DFT results

We ran HSE06 on Ga5InSr3Ba2 (P-6m2, no. 187) and found that its near-Fermi-level density of states (DOS, window half-width ≈ 0.4 eV) is 0.526 states/eV per atom.

When Nb substituting for Mn (next to 7 Al and 5 Mn) in gamma2-Mn5Al8 (R3m) (1 in 10) is calculated with HISS, the near-Fermi-level density of states (DOS, window half-width ≈ 0.4 eV) is 0.342 states/eV per atom, the DOS spin polarization near EF is -12.89 %, the total spin magnetic moment of the cell is 30.69 μ_B and the largest atomic spin magnetic moment is 3.957 μ_B.

When YLiI4 (P2/m, no. 10) is calculated with rev-vdW-DF2, the calculated bandgap is 2.00 eV.

When Hf3Au2Al (Fd-3m) is calculated with MACE-MPA-0 (machine-learned potential), the enthalpy of formation is -0.42 eV atom⁻¹.

We ran HSE06 on PtPd3Ga4 (R3) and found that its near-Fermi-level density of states (DOS, window half-width ≈ 0.4 eV) is 0.214 states/eV per atom.

When PtS2Cl2 (C2/m) is calculated with HSE06+D3, the volume is 21.1 Å³ per atom.

We ran r2SCAN on the neutral magnesium vacancy in Ac2MgO4 (I4/mmm, no. 139) (35-atom cell) and found that its total spin magnetic moment of the cell is 2 μ_B and its largest atomic spin magnetic moment is 0.306 μ_B.

We ran HSE06@PBE on the (11-20) surface of LiBC (P63/mmc) (6.9 Å film) and found that its calculated lowest direct band-gap energy E_dir is 1.729 eV.

When a 2D form of VZrHfS6 (R3, no. 146) (1 layer) is calculated with rMS-RPBEl (remark: doubtful: it includes the strain energy of another functional's geometry), the enthalpy of formation is -1.24 eV atom⁻¹.

We ran r2SCAN on the neutral gallium vacancy (site 2 of 3) in Ga4Zn3PtBa2 (P-4m2, no. 115) (30-atom cell) and found that its average outward displacement of the defect's nearest neighbors is 0.047 Å and its displacement d_max of the most displaced host atom is 0.298 Å.

We ran LDA on phosphorus substituting for antimony (next to 4 Ga) in ordered In0.2Ga0.8As0.4Sb0.6 (Cm, no. 8) (1 in 9) (remark: doubtful: it includes the strain energy of another functional's geometry) and found that its ΔE_sub is -0.30 eV.

We ran LDA on cobalt substituting for iridium in Ir3Nb (Pm-3m, no. 221) (8.33% Co) and found that its near-Fermi-level density of states (DOS, window half-width ≈ 0.4 eV) is 0.496 states/eV per atom.

When Cd2Sn2P3As (C2) is calculated with PBEsol, the calculated bandgap is 0.15 eV.

When FePd4 (I4/m) is calculated with LDA, the net spin moment is 0.88 μB per atom.

As measured, bulk Cd0.5Zn0.5Se (alloy, F-43m) has a band gap of 2.1 eV (experimental value quoted from Adachi's 2009 compilation). When the (11-20) surface plane of ordered Cd0.5Zn0.5Se (R3m, no. 160) (6.2 Å film) is calculated with HSE06, the calculated lowest direct band-gap energy E_dir is 2.585 eV.

We ran SevenNet-l3i5 (machine-learned potential) on TaNbNi2Si2 (Pmn21) and found that its G_Hill is 78.98 GPa, its polycrystalline Young's modulus (Hill) is 210.3 GPa, its highest zone-center phonon frequency of the computed cell is 392.1 cm^-1, its mixing energy relative to NbNiSi and TaNiSi in the Pnma structure is -2.049 meV per atom, its ν_VRH is 0.332 and its polycrystalline longitudinal sound velocity is 5.866 km s⁻¹.

We ran SCAN+rVV10 on the (11-20) surface of MgVN2 (R-3m) (5.8 Å film) and found that its work function is 3.36 eV.

When the (100) surface plane of AlVO3 (P2_1/m, no. 11) (9.8 Å film) is calculated with PET-OMat-S (machine-learned potential) (remark: not the ground state), the γ_surf is 1.41 J/m².

When the (110) surface plane of Pd8PtAs2 (C2/m, no. 12) (7.7 Å film) is calculated with LDA (remark: doubtful: it includes the strain energy of another functional's geometry), the γ_surf is 1.86 J/m².

We ran r2SCAN+rVV10 on a 2D form of Pt2ZrS2Se4 (Cm, no. 8) (2 layers) (remark: doubtful) and found that its IP is 5.90 eV.

When MoGeSi (P4/nmm, no. 129) is calculated with rSCAN, the near-Fermi-level density of states (DOS, window half-width ≈ 0.4 eV) is 0.126 states/eV per atom.

We ran r2SCAN on ZnRu2La2 (C2/m, no. 12) and found that its length of lattice vector a is 9.435 Å, its unit cell dimension b is 5.987 Å and its length of lattice vector c is 4.231 Å.

We ran PBEsol0 on Cs2SeS2 (Cmc21) and found that its calculated largest energy gap near the Fermi level is 2.829 eV and its calculated electronic gap between occupied and empty levels is 2.829 eV.

We ran PET-OMat-S (machine-learned potential) on Au2GaSn2 (Cmc21) and found that its bulk modulus B0 is 55 GPa.